Calculated properties

1. zincblende BN: DFT (PBE) (remark: without LO-TO splitting) ω_max(Γ) 1027 1/cm; vs observed: highest zone-centre phonon = 1055 cm⁻¹ (zinc blende, UV Raman)